Calculated properties

| Formula | Symmetry | Case | experiment | Functional | Remark | Result |
|---|---|---|---|---|---|---|
| Cu2ZrSb2 | P-3m1 | - | - | PET-OMAD-S (machine-learned potential) | - | modulus of rigidity (Hill average) 30.29 GPa; E_Hill 79.11 GPa; elastic stiffness c11 161.6 GPa; elastic stiffness c12 80.58 GPa; elastic stiffness c13 39.24 GPa; elastic stiffness c33 62.86 GPa |
| Cu2NiSn | F-43m | - | Cu2NiSn (alloy, Fm-3m): formation enthalpy = -56.39 kJ/mol (298 K, tin solution drop calorimetry) | r2SCAN | - | ΔEf -0.01 eV atom⁻¹ |
| LuYAg6 | R-3m | - | - | PBEsol | - | volume per atom 19.2 Å3/atom |
| WMo3N4 | P2/m | - | - | rSCAN | - | density of states within about 0.2 eV of the Fermi energy 0.425 states/eV per atom |
| IrNiGeSi | Pm | -2.25% biaxial strain in the (001) plane, other dimensions held | - | rev-vdW-DF2 | - | density of states within about 0.2 eV of the Fermi energy 0.347 states/eV per atom; E_strained − E_unstrained 19.82 meV/atom; average in-plane normal stress (+ tensile, − compressive) -10.45 GPa |
| ZnPbS2 | P-6m2, no. 187 | - | - | LDA | - | ΔEf -0.36 eV atom⁻¹ |
| SnInAu3 | P2/m, no. 10 | - | - | PBEsol | - | density of states within about 0.2 eV of the Fermi energy 0.297 states/eV per atom |
| Sn2ZnCdSb4 | Fmm2, no. 42 | - | - | PBE | - | volume per atom 34.3 Å3/atom |
| SnTiBa2O6 | P4/mmm, no. 123 | at 12 GPa | - | PBE0 | - | calculated lowest direct band-gap energy E_dir 4.353 eV |
| Al2GaInSe6 | R3, no. 146 | +2% uniaxial strain along [11-20] | - | PBE | - | E_strained − E_unstrained 2.190 meV/atom; longitudinal stress in uniaxial tension (+) or compression (−) 1.565 GPa |
| hcp Co | P63/mmc | - | - | AM05 | doubtful | avg. Fermi velocity vF 3.468 10⁵ m/s |
| Sc2LiNaS4 | P4/mmm, no. 123 | - | - | PBE | - | mass density 2.799 g/cm3; avg. NN distance rNN 2.561 angstrom; cell length a 5.360 angstrom; lattice constant c 5.123 angstrom; average S-site bond length (6 nearest neighbors) 2.640 angstrom |
| VTiO4 | Pmn21, no. 31 | - | - | revPBE | - | net magnetic moment μ 0.17 Bohr magnetons per atom |
| Al3Pd2 | P-3m1 | on the lattice of Al3Ni2 | - | PBEsol | - | avg. NN distance rNN 2.382 angstrom; average Pd-site bond length (11 nearest neighbors) 2.545 angstrom |
| Na3AsS4 (sodium tetrathioarsenate) | P-421c, no. 114 | - | - | HSE06@PBE | - | calculated energy gap 2.54 eV |
| InCu3O2 | P2 | +2.4% uniaxial strain along [100] | - | PBE | - | volume per atom 16.2 Å3/atom |
| Ga2TeSe | P-6m2 | at 2 GPa | - | PBE+D3(BJ) | - | lowest ω_opt(Γ) (< 0 if imaginary) 25.56 cm⁻¹ |
| NbCl2Br2 | Cm | - | - | PBE+D3(BJ) | - | shortest Br–neighbor distance in the first coordination shell 2.466 angstrom; longest center-to-vertex distance in the Br coordination polyhedron 2.682 angstrom |
| MnFeSSe | R3m, no. 160 | +2.4% biaxial strain in the (10-10) plane, other dimensions held | - | PBEsol | doubtful | density of states within about 0.2 eV of the Fermi energy 0.497 states/eV per atom; DOS spin polarization near EF 53.38 % |
| AgCaAs | P63/mmc, no. 194 | - | - | HSEsol | - | calculated energy gap 0.24 eV |
| CrMo4Zr3N8 | P3m1, no. 156 | +1.6% uniaxial strain along [0001] | - | PBEsol | doubtful | density of states within about 0.4 eV of the Fermi energy 0.488 states/eV per atom; E_strained − E_unstrained 4.745 meV/atom; longitudinal stress in uniaxial tension (+) or compression (−) 9.143 GPa |
| AlF3 (aluminum trifluoride) | Pm-3m, no. 221 | -3% biaxial strain in the (001) plane, other dimensions held | unstrained AlF3 (R-3c): band gap = 11.0 eV (approximate value) | GW (G₀W₀@PBEsol) | - | calculated energy gap 12.68 eV |
| MoWV2Nb2 | C2/m, no. 12 | - | - | PBE | - | lowest ω_opt(Γ) (< 0 if imaginary) 144.9 cm⁻¹ |
| Pt | Fm-3m | - | volume = 15.08 Å³/atom (diffraction) | EAM (force field) | - | volume per atom 15.1 Å3/atom |
| Pb2ZrTiO6 | P4/mmm | - | - | PBE+U | - | calculated lowest direct band-gap energy E_dir 2.033 eV |
| MoSTe | - | sheet, +2% uniaxial strain along a shortest lattice vector, other dimensions held | - | r2SCAN | - | effective mass of electrons 0.56 m_0 |
| H2HfWO6 | R-3, no. 148 | - | - | PET-MAD-S 1.6 (machine-learned potential) | - | lowest ω_opt(Γ) (< 0 if imaginary) -1502 cm⁻¹ |
| gamma-Ge3N4 | Fd-3m | - | Ge3N4 (phase not stated): formation enthalpy = -61.9 kJ/mol (298 K) | PBE | - | ΔEf 0.10 eV atom⁻¹ |
| MoO2 | Fd-3m | - | MoO2 (P21/c): volume = 10.96 Å³/atom (diffraction) | CHGNet 0.3.0 (machine-learned potential) | - | volume per atom 15.1 Å3/atom |
| rock-salt vanadium monocarbide | - | - | - | rev-vdW-DF2 | without LO-TO splitting | ω_max(Γ) 547 cm⁻¹ |
| GaInSeTe | R3m, no. 160 | - | - | SevenNet-0+D3(BJ) (machine-learned potential) | without LO-TO splitting | ω_max(Γ) 236 cm⁻¹ |
| AlZnScC2 | P-4m2, no. 115 | at 4.5 GPa | - | PBE | - | volume per atom 13.1 Å3/atom |